[DFT (PBEsol)] Na3LiInVO6 (space group P1, #1): cell volume per atom = 14.5 A^3/atom
[AM05] θ-TaN: cell volume per atom = 10.6 A^3/atom; vs experiment: volume = 10.78 Å³/atom (diffraction)
[MACE-MPA-0+D3(BJ) (machine-learned potential)] quartz-type GeO2: cell volume per atom = 13.8 A^3/atom; vs experiment: volume = 13.53 Å³/atom (diffraction)
[DFT (PBE)] ordered Ba0.5Sr0.5HfO3 (space group P4/mmm, #123): cell volume per atom = 14.6 A^3/atom
[DFT (PBEsol)] Sc2InN3 (space group Immm): cell volume per atom = 11.6 A^3/atom
[DFT (PBEsol)] Al3Cu (space group Pm-3m, #221): cell volume per atom = 14.8 A^3/atom
[DFT (PBEsol)] ordered Al0.5Ga0.5Sb (space group C222, #21): cell volume per atom = 22.8 A^3/atom
[rev-vdW-DF2] ordered MoPtS0.5Se2Te1.5 (space group Pm, #6): cell volume per atom = 22.6 A^3/atom
[r2SCAN meta-GGA] W2CoB2 (space group Immm): cell volume per atom = 10.2 A^3/atom; vs experiment: volume = 10.26 Å³/atom (diffraction)
[DFT (PBEsol)] Y3SbP2 (space group Immm, #71): cell volume per atom = 24.1 A^3/atom
[DFT (PBEsol)] In2Ga2As3Sb (space group Cm): cell volume per atom = 26.8 A^3/atom
[PET-OMat-S+D3(BJ) (machine-learned potential)] PbZnTe2 (space group P63mc): cell volume per atom = 34.1 A^3/atom
[PET-MAD-S 1.6 (machine-learned potential)] Ga6Sb4AsP (space group Cm, #8): cell volume per atom = 26.2 A^3/atom
[DFT (PBEsol)] spinel MgIn2O4 (space group Fd-3m): cell volume per atom = 12.8 A^3/atom
[SevenNet-l3i5 (machine-learned potential)] CoAg (space group R-3m, #166): cell volume per atom = 14.6 A^3/atom
[DFT (PBEsol)] PdPtGe2 (space group Pmc21): cell volume per atom = 16.0 A^3/atom
[DFT (PBEsol)] rock salt CdO: cell volume per atom = 13.0 A^3/atom; vs experiment: volume = 12.95 Å³/atom (diffraction)
[rev-vdW-DF2] HfTaTe4 (space group P2/m, #10): cell volume per atom = 28.1 A^3/atom
[DFT-LDA] ZrSnS4 (space group P2/m, #10): cell volume per atom = 21.4 A^3/atom
[PET-OMat-S+D3(BJ) (machine-learned potential)] SrCdGeTe4 (space group P-42m): cell volume per atom = 32.8 A^3/atom
[PBE+D3] ordered MgSn0.5Si0.5P2 (space group I-4, #82): cell volume per atom = 23.1 A^3/atom
[SevenNet-l3i5 (machine-learned potential)] Mg3SiO5 (space group P4/nmm): cell volume per atom = 10.8 A^3/atom
[DFT (PBEsol)] tetragonal Fe2B (space group I4/mcm, #140): cell volume per atom = 8.7 A^3/atom; vs experiment: volume = 9.24 Å³/atom (diffraction)
[DFT-LDA] InGaS3 (space group R3c, #161): cell volume per atom = 19.5 A^3/atom